BaZrN2 (R-3m), -0.8% biaxial strain in the (10-10) plane / MACE-MPA-0 (machine-learned potential) / E$_{strained}$ − E$_{unstrained}$ 1.873 meV/atom / average in-plane normal stress (+ tensile, − compressive) -2.369 GPa
Li$_{2}$BrI (#123) / RPA@r2SCAN (remark: doubtful: it includes the strain energy of another functional's geometry) / formation energy from the elements -1.7 eV per atom
Na$_{6}$CrFeSi$_{2}$C$_{2}$O$_{14}$ (#6), +2.25% shear strain between [010] and [100] / r2SCAN+rVV10 (remark: not the ground state) / magnetic moment 0.3 μ_B/atom
ZrRhPdCo (Pmmm) / r2SCAN / ν (Hill average) 0.300 / polycrystalline longitudinal elastic wave velocity v$_{l}$ 5.461 km s⁻¹ / transverse sound velocity v$_{t}$ of the polycrystalline aggregate 2.920 km s⁻¹ / θ$_{D}$ from the mean sound velocity 393.1 K
Pd5Zn3 (Cmmm), -1.5% biaxial strain in the (010) plane / r2SCAN / unit-cell parameter a 6.746 angstrom / b lattice parameter 8.366 angstrom / lattice parameter c 4.012 angstrom / ρ 10.68 g/cm^3 / mean NN distance 2.589 angstrom / smallest first-neighbour distance of palladium 2.505 angstrom
hcp Fe, +2% uniaxial strain along [1-100] / optB88-vdW / DOS near E$_{F}$ (about ±0.2 eV) 1.294 states/eV per atom / average band velocity magnitude at E$_{F}$ 3.464 10⁵ m/s / E$_{strained}$ − E$_{unstrained}$ 5.718 meV/atom / σ (uniaxial, tension positive) 8.739 GPa
Ni-Cu compound Ni$_{5}$Cu$_{3}$ (#65) / HSE12s / DOS near E$_{F}$ (about ±0.2 eV) 0.266 states/eV per atom / spin polarization around the Fermi energy -8.84 % / largest local magnetic moment (spin contribution) 1.050 Bohr magnetons
RbMnBi (P4/nmm) / rev-vdW-DF2+SOC / largest local magnetic moment (spin contribution) 3.888 Bohr magnetons / largest absolute orbital contribution to an atom's magnetic moment 0.115 Bohr magnetons [measured: ordered moment 4.24 μB (powder, for Mn, 4.2 K, neutron diffraction)]
yttrium scandium aluminum oxide Y$_{2}$ScAlO$_{6}$ (#12) / r2SCAN / volume 11 Å3/atom
lutetium indium silicide Lu$_{2}$InSi$_{2}$ (#71) / r2SCAN / volume 20 Å3/atom
hafnium gallium nitride Hf$_{3}$GaN$_{2}$ (#71) / PET-OMAD-S (machine-learned potential) / lowest zone-center optical phonon frequency (negative if imaginary) 29.90 cm⁻¹
zirconium indium nitride Zr$_{2}$InN (#194), +1.6% biaxial strain in the (0001) plane / r2SCAN+rVV10 / volume 18 Å3/atom